Simulation summary

According to r2SCAN, a (100)-oriented surface of monoclinic ordered Mg₀.₂Zn₀.₈O in C2/m, monoclinic (17.4 Å thin film) has an ionization potential of 4.87 eV. According to PBEsol, a (101̄0)-oriented surface of hexagonal NbSiC₂ in P6₃mc, hexagonal (5.5 Å thin film) has an ionization potential of 5.13 eV. According to PBE+D3(BJ), a sheet of MgAl2H8 in P-3m1 (2 layers) has an ionization potential of 7.76 eV. When MoS2 (2H monolayer, P63/mmc) is measured, the ionisation energy is 6.02 eV (monolayer, UPS). At the HSE06@PBE level, a 2D sheet of 3R-MoS₂ (2L) (remark: doubtful) shows an ionization potential of 5.61 eV.